LDA run on VNbC (vanadium niobium carbide) in No. 119, on the lattice of VMoC finished: calculated band gap = 0.00 eV
GW (G0W0 from PBE) run on BaSe₃ (barium selenide) in No. 113 finished: calculated band gap = 1.89 eV [lab value: band gap 1.6 eV (powder, optical absorption edge)]